crystal; symmetry; case; method; remark; result; measured
Tl2Hg3Se4; C2/c; As replacing Se (site 1 of 2), site fraction 1/16; PBEsol; -; "theoretical largest gap near EF 0.573 eV; theoretical gap between the highest occupied and lowest unoccupied levels 0.000 eV"; undoped Tl2Hg3Se4 (C2/c): optical gap = 1.57 eV (at an unstated temperature)
Ti3Ag; P4/nmm; Cd substituting for Ag, 1 in 8; PBEsol; -; substitutional energy -0.15 eV; -
CeNi2Al3; P6/mmm; Lu replacing Ce, site fraction 1/6; r²SCAN; -; substitutional energy -0.10 eV; -
A15 V3Pt; Pm-3n; -; vdW-DF2; -; mean density of states in a window of roughly ±0.4 eV centred on EF 1.290 states/eV per atom; -
LiScTi2O6; Pmc2_1; neutral vacant O site (next to 1 Li and 2 Ti), 40-atom cell, chemical potentials of the pure elements; PBEsol; -; E_form 5.77 eV; -
Cs3AgF4; Immm; (100) surface, 8.1 Å film; SevenNet-0 (machine-learned potential); -; surface formation energy 0.19 J/m^2; -
Ni3In; P63/mmc; Pt substituting for Ni, 1 in 18; MS1; doubtful: it includes the strain energy of another functional's geometry; substitutional energy -0.59 eV; -
Zr3CN2; P-6m2; O substituting for C, 1 in 6; HSE06; -; mean density of states in a window of roughly ±0.4 eV centred on EF 0.216 states/eV per atom; -
Cr5Rh; P4/mmm; Co replacing Cr (13-fold site), site fraction 1/20; PBEsol; doubtful; "mean density of states in a window of roughly ±0.4 eV centred on EF 1.068 states/eV per atom; near-EF spin polarization 12.16 %; net spin magnetization integrated over the cell 2.478 μ_B; largest local spin magnetic moment μ_spin 1.057 μ_B"; -
Ag2B2SSe3; C2; (100) surface, 13.5 Å film; r²SCAN; -; theoretical electronic band gap 2.02 eV; -
Fe2Co3Pt4; C2/m; Mn replacing Fe, Mn doping level: 12.5%; r²SCAN; -; "mean density of states in a window of roughly ±0.4 eV centred on EF 0.562 states/eV per atom; near-EF spin polarization -50.27 %; net spin magnetization integrated over the cell 55.6 μ_B; largest local spin magnetic moment μ_spin 3.898 μ_B"; -
Mo3RuCo2Si3; P3m1; -; PBEsol; -; E_f -0.12 eV atom⁻¹; -